First-principles data

- chalcopyrite ZnSiP$_{2}$, biaxial ε$_{∥}$ = -0.8%, (110) plane: N12 cell volume per atom 18 A^3/atom
- orthorhombic Hg$_{3}$ZnS$_{2}$Se$_{2}$ in Cmm2, No. 35, uniaxial [100] strain of -1%: PBEsol strain-induced change in total energy 0.444 meV/atom, uniaxial stress σ (positive in tension) -0.489 GPa
- cubic Ca$_{3}$IrO$_{6}$ in Fm-3m, No. 225: PBEsol magnetization M 0.1 Bohr magnetons per atom
- NbMoSe4 in P-3m1, -3% uniaxial strain along [11-20]: r2SCAN+D3(BJ) cell volume per atom 21 A^3/atom
- Mg2RhCuO6 in R3, +3% uniaxial strain along [11-20]: r2SCAN cell volume per atom 10 A^3/atom
- hexagonal N in P6$_{3}$/mmc, No. 194, biaxial ε$_{∥}$ = +2%, (0001) plane: HSE06+D3 unit-cell edge length a 3.740 Å, mass density 1.047 g/cm³, mean NN distance 1.102 Å, minimum distance from N to its nearest neighbors 1.102 Å, maximum first-shell N–neighbour separation r$_{max}$ 1.102 Å; vs measured: unstrained N2 (hexagonal, P63/mmc): a = 4.03, c = 6.59 Å (39 K); unstrained N2 (β, hexagonal, P63/mmc): density = 0.995 g/cm³ (X-ray)
- tetragonal In$_{4}$Al$_{2}$Sb$_{3}$As$_{3}$ in P-4m2, No. 115: r2SCAN heat of formation -0.3 eV per atom
- tetragonal MgSc$_{2}$Ni in P4/mmm, No. 123: PET-OMat-S (machine-learned potential) heat of formation -0.3 eV per atom
- Fr2TeCl6 in Fm-3m, +0.8% biaxial strain in the (110) plane: r2SCAN (remark: doubtful) hole effective mass m$_{h}$* harmonically averaged over directions 2.471 m_0
- hexagonal TiPtSi in P-62m, No. 189: r2SCAN heat of formation -1.0 eV per atom
- TiPtNiZn in I-4m2: WC near-Fermi-level density of states (DOS, window half-width ≈ 0.2 eV) 0.646 states/eV per atom, mean carrier speed at the Fermi energy 1.563 10⁵ m/s
- wolframite InTaO4 in P2/c, -2% uniaxial strain along [100]: vdW-DF2 calculated band gap 3.6 eV
- CsCl-type PuTe: SevenNet-l3i5 (machine-learned potential) longitudinal wave velocity of the polycrystalline aggregate 2.853 km/s, transverse sound velocity v$_{t}$ of the polycrystalline aggregate 1.274 km/s, Debye temperature Θ$_{D}$ from the average sound velocity 141.7 K
- orthorhombic In$_{7}$AlSb$_{8}$ in Pmm2, No. 25, [001] axis strained by -4.5%, remaining dimensions unchanged: PET-OMAD-S (machine-learned potential) strain-induced change in total energy 16.92 meV/atom, uniaxial stress σ (positive in tension) -5.064 GPa
- InAlB2Sb4 in I-42m: r2SCAN bulk modulus 67 GPa
- monoclinic W$_{4}$Te$_{7}$S in Pm, No. 6, biaxial ε$_{∥}$ = +1.5%, (001) plane: optB88-vdW near-Fermi-level density of states (DOS, window half-width ≈ 0.4 eV) 0.297 states/eV per atom
- Ba2TlP2 in Cmc21: rMS-RPBEl (remark: doubtful) near-Fermi-level density of states (DOS, window half-width ≈ 0.2 eV) 0.290 states/eV per atom
- tetragonal TaP in I4$_{1}$md, No. 109, uniaxial [110] strain of +1.6%: HSE06 calculated band gap 0.0 eV; vs measured: unstrained TaP (I41md): band gap = 0 eV (metallic, no gap)
- trigonal Pb$_{4}$Sn$_{2}$S$_{3}$Te$_{3}$ in P3m1, No. 156: evGW@r2SCAN calculated band gap 0.5 eV
- triclinic C$_{5}$H$_{5}$NTe$_{3}$ in P-1, No. 2, external pressure of 4.5 GPa: rVV10 cell volume per atom 13 A^3/atom
- Zn4AlGaO7 in P63/mmc, -3% biaxial strain in the (0001) plane: r2SCAN calculated smallest direct gap 1.617 eV
- orthorhombic CoVO$_{4}$ in Cmmm, No. 65, biaxial ε$_{∥}$ = -2%, (100) plane: r2SCAN calculated band gap 0.0 eV
- tetragonal Mn$_{3}$FeAl$_{4}$ in P4/mmm, No. 123: PBEsol magnetization M 0.8 Bohr magnetons per atom
- tetragonal Sc$_{5}$Ga$_{3}$ in P4/mmm, No. 123: MACE-MPA-0 (machine-learned potential) (remark: doubtful: it relaxed to a cell whose proportions differ from the given one's by over 8%) polycrystalline shear modulus in the Voigt-Reuss-Hill approximation 22.61 GPa, VRH Young's modulus 61.06 GPa, elastic stiffness constant C$_{11}$ 98.66 GPa, elastic stiffness constant C$_{12}$ 47.29 GPa, elastic stiffness constant C$_{13}$ 67.02 GPa, elastic stiffness constant C$_{33}$ 66.61 GPa